Calculated properties

- Al2 O6 Sn1 Sr1 in R32, No. 155: SCAN m_e* 0.31 m_e
- 8H-ZnS in P63mc: PBE cell volume per atom 20 Å³/atom; vs observed: volume = 19.71 Å³/atom (8-layer polytype, diffraction)
- InSb in P4/mmm: LDA (remark: without LO-TO splitting) highest-frequency Γ mode without LO–TO splitting 88 1/cm; vs observed: InSb (F-43m): highest zone-centre phonon = 184.8 cm⁻¹
- Ga1 N1 O2 Sr1 in P4/mmm, No. 123: PET-OMat-S (machine-learned potential) Hill shear modulus 37.07 GPa, Young's modulus (Voigt–Reuss–Hill average) 100.6 GPa, elastic stiffness constant C11 183.2 GPa, elastic stiffness constant C12 79.44 GPa, elastic stiffness constant C13 72.89 GPa, elastic stiffness constant C33 240.3 GPa